First-principles data

We ran PET-OMAD-S+D3(BJ) (machine-learned potential) on bcc SF6 (space group Im-3m) and found that its cell volume per atom is 14.7 Å^3/atom. When SF6 (C2/m) is measured, the volume is 12.64 Å³/atom (diffraction).
When Hf4VRuN4 (space group Cm) is calculated with MACE-MPA-0 (machine-learned potential), the cell volume per atom is 12.7 Å^3/atom.
We ran DFT-PBEsol on Cr3RuAl4 (space group P4/mmm) and found that its cell volume per atom is 13.5 Å^3/atom.
We ran DFT-r2SCAN on MnGe3S2Te2 (space group R-3m) and found that its cell volume per atom is 22.5 Å^3/atom.
We ran PET-OMat-S (machine-learned potential) on Ca2AuP (space group R3m) and found that its cell volume per atom is 27.4 Å^3/atom.
We ran MACE-MPA-0 (machine-learned potential) on Ca3Hf2Te7 (space group I4/mmm) and found that its cell volume per atom is 34.2 Å^3/atom.
When CoTa (space group Pm-3m) is calculated with MS1 (remark: not the ground state), the cell volume per atom is 14.3 Å^3/atom.
When Cd4SSe2Te (space group Pmm2) (at 2 GPa) is calculated with SevenNet-l3i5 (machine-learned potential), the cell volume per atom is 29.1 Å^3/atom.
When GaScIn2N4 (space group I-4m2) is calculated with vdW-DF3-opt1, the cell volume per atom is 11.6 Å^3/atom.
When Sn5S2SeTe2 (space group C2/m) is calculated with DFT-PBEsol, the cell volume per atom is 26.8 Å^3/atom.
When BaInCuS3 (space group Cmcm) is calculated with DFT (LDA), the cell volume per atom is 21.0 Å^3/atom.
We ran MACE-MPA-0 (machine-learned potential) on TaIrCo4 (space group F-43m) (+0.75% biaxial strain in the (001) plane) and found that its cell volume per atom is 12.6 Å^3/atom.
When Al4SiC4 (space group P63mc) (+1% uniaxial strain along [0001]) is calculated with DFT-HSE06, the cell volume per atom is 11.2 Å^3/atom. As measured, unstrained Al4SiC4 (P63mc) has a volume of 11.20 Å³/atom (298 K, diffraction).
When V5Te4 (space group I4/m) (at 1.5 GPa) is calculated with DFT-PBEsol, the cell volume per atom is 19.3 Å^3/atom.
When CdSiO3 (space group R-3c) is calculated with DFT-r2SCAN, the cell volume per atom is 9.2 Å^3/atom. As measured, CdSiO3 (P21/c) has a volume of 12.62 Å³/atom (293 K, diffraction).
We ran DFT-PBEsol on BaLi4GeSi2 (space group P4/mmm) and found that its cell volume per atom is 21.2 Å^3/atom.
We ran DFT-r2SCAN on Y4ZrN5 (space group I4/m) and found that its cell volume per atom is 14.0 Å^3/atom.
When CoCuIn (space group I4mm) (at 4 GPa) is calculated with WC, the cell volume per atom is 13.6 Å^3/atom.
We ran DFT-PBEsol on Zn5CuSiO8 (space group Immm) and found that its cell volume per atom is 10.0 Å^3/atom.
We ran GFN1-xTB (tight binding) on Pb5STe2Se2 (space group Imm2) and found that its cell volume per atom is 27.2 Å^3/atom.
When MgAu2F12 (space group P-4m2) (at 2 GPa) is calculated with rev-vdW-DF2, the cell volume per atom is 14.5 Å^3/atom.
When chalcopyrite CdSnP2 (space group I-42d) (+2% biaxial strain in the (100) plane) is calculated with DFT-PBEsol, the cell volume per atom is 25.5 Å^3/atom.
We ran DFT-r2SCAN on La12PdAuIn4 (space group P-62m) and found that its cell volume per atom is 32.1 Å^3/atom.
When VCrB2 (space group Cm) is calculated with DFT-r2SCAN, the cell volume per atom is 8.6 Å^3/atom.